First-principles data

Within HSE06@PBE, neutral V(O) (site 2 of 4) in HfSn₂GeO₈ (space group Imm2, orthorhombic) (36-atom supercell) is found to have a computed largest gap near EF of 2.394 eV and a computed gap between the highest occupied and lowest unoccupied levels of 2.394 eV.

Within GGA-PBE, quartz (SiO₂) (space group P3₁21, trigonal) is found to have a lattice parameter a of 5.021 Å and a c of 5.512 Å. As measured, SiO2 (P3121) has a = 4.914, c = 5.406 Å (low quartz, 298 K, synthetic, containing Li and Al in solid solution).

A two-dimensional crystal of Sc₃Sb₃SeS₂Te₆ was studied in HSE06 (remark: doubtful), where its ionization energy equals 4.3 eV.

Neutral Ge(Te) (3-fold site) in GeBi₂Te₄ (space group R3̄m, rhombohedral) (28-atom supercell) was studied in GGA-PBEsol, where its computed largest gap near EF equals 0.347 eV and its computed gap between the highest occupied and lowest unoccupied levels equals 0.000 eV. As measured, undoped GeBi2Te4 (R-3m) has a band gap of 0.2 eV.

A neutral Si-on-Ge antisite in RuNiGeSi (space group P21) (32-atom cell, from the pure elements) was studied in GGA-PBE (remark: doubtful: it includes the strain energy of another functional's geometry), where its ΔEf equals -0.7 eV.

MnCoGe₂ (space group C2/m, monoclinic) was studied in MACE-MPA-0 (machine-learned potential), where its mean atomic volume equals 14 A^3/atom.

A two-dimensional crystal of AlCl₃ (space group C2/m, monoclinic) (4-layer) was studied in r²SCAN+D4, where its ionization energy equals 8.1 eV.

hcp In(0001) surface (10.5 Å slab) was studied in GGA-PBEsol, where its average DOS within approximately ±0.2 eV of the Fermi level equals 0.350 states/eV per atom.

Within rev-vdW-DF2, a two-dimensional crystal of 3R-MoTe₂ (2-layer) (remark: doubtful) is found to have a CBM depth below vacuum of 4.0 eV. In the lab, MoTe2 (P63/mmc) shows an electron affinity of 4.14 eV (film, 5.6 nm, UPS valence edge combined with the Tauc gap).

TaMoCN(112̄0) surface (space group P3m1, trigonal) (7.3 Å slab) was studied in GGA-PBEsol, where its mean nearest-neighbor separation equals 2.082 Å, its slab thickness between the outermost nuclei equals 5.691 Å and its shortest interatomic distance equals 2.021 Å.

Neutral Pt(In) in PtInGa (space group F4̄3m, cubic) (24-atom supercell) was studied in GGA-PBEsol, where its average outward breathing displacement of the defect's nearest neighbours equals -0.039 Å and its greatest distance moved by any host atom equals 0.054 Å.

Heusler MnCo₂Si(110) surface (space group Fm3̄m, cubic) (5.9 Å slab) was studied in GGA-PBEsol, where its mean nearest-neighbor separation equals 2.350 Å, its slab thickness between the outermost nuclei equals 4.141 Å and its shortest interatomic distance equals 2.279 Å.

A (112̄0) slab of Y₂ScAlO₆ (thickness ~8 Å, Se replacing the outermost O atoms) was studied in r²SCAN, where its computed VBM–CBM gap equals 2.9 eV.

The (110) surface of chalcopyrite CuGaSe2 (space group I-42d) (3.9 Å film) was studied in LDA, where its ionization energy equals 5.8 eV.

Within GGA-PBEsol, H substituting for O (next to 2 Ti) in Ti3SiO8 (space group P-4m2) (1 in 16) is found to have a cell spin magnetic moment of 1 μ_B and a maximum atom-resolved spin moment of 0.274 μ_B.

Within r²SCAN, Hf₃VN₄ (space group R3̄m, rhombohedral) is found to have an average DOS within approximately ±0.4 eV of the Fermi level of 0.437 states/eV per atom.